## Cs₂BeSnTe₄ in Fddd, temperature: 300
r2SCAN+rVV10 results
lattice thermal conductivity in its best direction at 300 K by the Boltzmann equation in r2SCAN: 0.50 W/(m K)
mean lattice thermal conductivity with one isotope of each element at 300 K by the Boltzmann equation in r2SCAN: 0.32 W/(m K)
share of the heat-carrying phonons' scattering that is by four-phonon collisions at 300 K by the Boltzmann equation in r2SCAN: 19.2 %
free path beyond which half of the heat is carried at 300 K by the Boltzmann equation in r2SCAN: 3.0 nm
lattice thermal conductivity along a at 300 K by the Boltzmann equation in r2SCAN: 0.50 W/(m K)
lattice thermal conductivity along b at 300 K by the Boltzmann equation in r2SCAN: 0.23 W/(m K)

## CrWO4 in C2/m, temperature: 300
r²SCAN results
remark: without scattering by spins
lattice thermal conductivity in its best direction at 300 K by the Boltzmann equation in r2SCAN: 51.68 W/(m K)
mean lattice thermal conductivity with one isotope of each element at 300 K by the Boltzmann equation in r2SCAN: 36.26 W/(m K)
lattice thermal conductivity along a at 300 K by the Boltzmann equation in r2SCAN: 26.32 W/(m K)
lattice thermal conductivity along b at 300 K by the Boltzmann equation in r2SCAN: 51.68 W/(m K)
lattice thermal conductivity along c at 300 K by the Boltzmann equation in r2SCAN: 29.41 W/(m K)

## ordered MgTe₀.₇₅S₀.₂₅ in Pmm2
r2SCAN+rVV10 results
lattice thermal conductivity in its best direction at 300 K by the Boltzmann equation in r2SCAN: 9.53 W/(m K)

## ZnGa₂SnP₄ in I4̄, temperature: 300
r²SCAN results
lattice thermal conductivity in its best direction at 300 K by the Boltzmann equation in r2SCAN: 48.55 W/(m K)
mean lattice thermal conductivity with one isotope of each element at 300 K by the Boltzmann equation in r2SCAN: 54.16 W/(m K)
share of the heat-carrying phonons' scattering that is by four-phonon collisions at 300 K by the Boltzmann equation in r2SCAN: 11.6 %
free path beyond which half of the heat is carried at 300 K by the Boltzmann equation in r2SCAN: 499.9 nm
lattice thermal conductivity along a at 300 K by the Boltzmann equation in r2SCAN: 48.55 W/(m K)
lattice thermal conductivity along b at 300 K by the Boltzmann equation in r2SCAN: 48.55 W/(m K)

## CuAlTeS in Cc
r²SCAN results
lattice thermal conductivity in its best direction at 300 K by the Boltzmann equation in r2SCAN: 7.94 W/(m K)

## CuAlSi₂As₄ in I4̄, temperature: 300
r²SCAN results
lattice thermal conductivity in its best direction at 300 K by the Boltzmann equation in r2SCAN: 32.26 W/(m K)
mean lattice thermal conductivity with one isotope of each element at 300 K by the Boltzmann equation in r2SCAN: 31.50 W/(m K)
share of the heat-carrying phonons' scattering that is by four-phonon collisions at 300 K by the Boltzmann equation in r2SCAN: 11.5 %
free path beyond which half of the heat is carried at 300 K by the Boltzmann equation in r2SCAN: 359.9 nm
lattice thermal conductivity along a at 300 K by the Boltzmann equation in r2SCAN: 32.26 W/(m K)
lattice thermal conductivity along b at 300 K by the Boltzmann equation in r2SCAN: 32.26 W/(m K)

## ZnGaGeN₃ in P2₁, temperature: 300, grain: 1000
r²SCAN results
lattice thermal conductivity in its best direction at 300 K by the Boltzmann equation in r2SCAN: 78.89 W/(m K)
mean lattice thermal conductivity with one isotope of each element at 300 K by the Boltzmann equation in r2SCAN: 81.48 W/(m K)
share of the heat-carrying phonons' scattering that is by four-phonon collisions at 300 K by the Boltzmann equation in r2SCAN: 3.5 %
free path beyond which half of the heat is carried at 300 K by the Boltzmann equation in r2SCAN: 552.8 nm
lattice thermal conductivity along a at 300 K by the Boltzmann equation in r2SCAN: 72.71 W/(m K)
lattice thermal conductivity along b at 300 K by the Boltzmann equation in r2SCAN: 78.89 W/(m K)

## K₂Al₄GeSiAs₂ in P3m1, temperature: 300
r2SCAN+rVV10 results
lattice thermal conductivity in its best direction at 300 K by the Boltzmann equation in r2SCAN: 8.04 W/(m K)
mean lattice thermal conductivity with one isotope of each element at 300 K by the Boltzmann equation in r2SCAN: 6.08 W/(m K)
share of the heat-carrying phonons' scattering that is by four-phonon collisions at 300 K by the Boltzmann equation in r2SCAN: 11.2 %
free path beyond which half of the heat is carried at 300 K by the Boltzmann equation in r2SCAN: 24.7 nm
lattice thermal conductivity along a at 300 K by the Boltzmann equation in r2SCAN: 8.04 W/(m K)
lattice thermal conductivity along b at 300 K by the Boltzmann equation in r2SCAN: 8.04 W/(m K)

## sulvanite-type copper vanadium telluride in P4̄3m, temperature: 300
r2SCAN+rVV10 results
lattice thermal conductivity in its best direction at 300 K by the Boltzmann equation in r2SCAN: 6.91 W/(m K)
mean lattice thermal conductivity with one isotope of each element at 300 K by the Boltzmann equation in r2SCAN: 7.06 W/(m K)
share of the heat-carrying phonons' scattering that is by four-phonon collisions at 300 K by the Boltzmann equation in r2SCAN: 11.9 %
free path beyond which half of the heat is carried at 300 K by the Boltzmann equation in r2SCAN: 109.6 nm
lattice thermal conductivity along a at 300 K by the Boltzmann equation in r2SCAN: 6.91 W/(m K)
lattice thermal conductivity along b at 300 K by the Boltzmann equation in r2SCAN: 6.91 W/(m K)

## GeSiO4 in Cmmm, temperature: 300
r2SCAN+rVV10 results
lattice thermal conductivity in its best direction at 300 K by the Boltzmann equation in r2SCAN: 71.96 W/(m K)
mean lattice thermal conductivity with one isotope of each element at 300 K by the Boltzmann equation in r2SCAN: 57.98 W/(m K)
share of the heat-carrying phonons' scattering that is by four-phonon collisions at 300 K by the Boltzmann equation in r2SCAN: 2.0 %
free path beyond which half of the heat is carried at 300 K by the Boltzmann equation in r2SCAN: 67.8 nm
lattice thermal conductivity along a at 300 K by the Boltzmann equation in r2SCAN: 42.93 W/(m K)
lattice thermal conductivity along b at 300 K by the Boltzmann equation in r2SCAN: 50.85 W/(m K)

## Cu₆Cd₃Sb₄Se₁₂ in R3, temperature: 300
r²SCAN results
lattice thermal conductivity in its best direction at 300 K by the Boltzmann equation in r2SCAN: 1.82 W/(m K)
mean lattice thermal conductivity with one isotope of each element at 300 K by the Boltzmann equation in r2SCAN: 1.81 W/(m K)
share of the heat-carrying phonons' scattering that is by four-phonon collisions at 300 K by the Boltzmann equation in r2SCAN: 13.2 %
free path beyond which half of the heat is carried at 300 K by the Boltzmann equation in r2SCAN: 94.5 nm
lattice thermal conductivity along a at 300 K by the Boltzmann equation in r2SCAN: 1.82 W/(m K)
lattice thermal conductivity along b at 300 K by the Boltzmann equation in r2SCAN: 1.82 W/(m K)

## Cu₃TiTe₃I in R3m, temperature: 300
r2SCAN+rVV10 results
lattice thermal conductivity in its best direction at 300 K by the Boltzmann equation in r2SCAN: 3.72 W/(m K)
mean lattice thermal conductivity with one isotope of each element at 300 K by the Boltzmann equation in r2SCAN: 3.30 W/(m K)
share of the heat-carrying phonons' scattering that is by four-phonon collisions at 300 K by the Boltzmann equation in r2SCAN: 10.3 %
free path beyond which half of the heat is carried at 300 K by the Boltzmann equation in r2SCAN: 58.7 nm
lattice thermal conductivity along a at 300 K by the Boltzmann equation in r2SCAN: 3.03 W/(m K)
lattice thermal conductivity along b at 300 K by the Boltzmann equation in r2SCAN: 3.03 W/(m K)

## 3R-molybdenum disulphide in R3m, temperature: 300
r2SCAN+rVV10 results
lattice thermal conductivity in its best direction at 300 K by the Boltzmann equation in r2SCAN: 100.63 W/(m K)
mean lattice thermal conductivity with one isotope of each element at 300 K by the Boltzmann equation in r2SCAN: 80.54 W/(m K)
share of the heat-carrying phonons' scattering that is by four-phonon collisions at 300 K by the Boltzmann equation in r2SCAN: 1.6 %
free path beyond which half of the heat is carried at 300 K by the Boltzmann equation in r2SCAN: 151.5 nm
lattice thermal conductivity along a at 300 K by the Boltzmann equation in r2SCAN: 100.63 W/(m K)
lattice thermal conductivity along b at 300 K by the Boltzmann equation in r2SCAN: 100.63 W/(m K)
experiment: MoS2 (P63/mmc): thermal conductivity = 80 W/(m K) (in the basal plane, 295 K, time-domain thermoreflectance)

## ScSe₂ in C2/m, temperature: 300
r²SCAN results
lattice thermal conductivity in its best direction at 300 K by the Boltzmann equation in r2SCAN: 7.64 W/(m K)
mean lattice thermal conductivity with one isotope of each element at 300 K by the Boltzmann equation in r2SCAN: 5.87 W/(m K)
share of the heat-carrying phonons' scattering that is by four-phonon collisions at 300 K by the Boltzmann equation in r2SCAN: 7.7 %
free path beyond which half of the heat is carried at 300 K by the Boltzmann equation in r2SCAN: 31.0 nm
lattice thermal conductivity along a at 300 K by the Boltzmann equation in r2SCAN: 2.81 W/(m K)
lattice thermal conductivity along b at 300 K by the Boltzmann equation in r2SCAN: 7.64 W/(m K)

## ordered PtSe₀.₅S₀.₅ in P4̄m2, temperature: 300
r²SCAN results
lattice thermal conductivity in its best direction at 300 K by the Boltzmann equation in r2SCAN: 50.44 W/(m K)
mean lattice thermal conductivity with one isotope of each element at 300 K by the Boltzmann equation in r2SCAN: 49.17 W/(m K)
share of the heat-carrying phonons' scattering that is by four-phonon collisions in r2SCAN at 300 K: 9 %
free path beyond which half of the heat is carried at 300 K by the Boltzmann equation in r2SCAN: 214.8 nm
lattice thermal conductivity along a at 300 K by the Boltzmann equation in r2SCAN: 50.44 W/(m K)
lattice thermal conductivity along b at 300 K by the Boltzmann equation in r2SCAN: 50.44 W/(m K)

## ordered HgAs₀.₇₅P₁.₂₅ in P1
r2SCAN+rVV10 results
lattice thermal conductivity in its best direction at 300 K by the Boltzmann equation in r2SCAN: 2.03 W/(m K)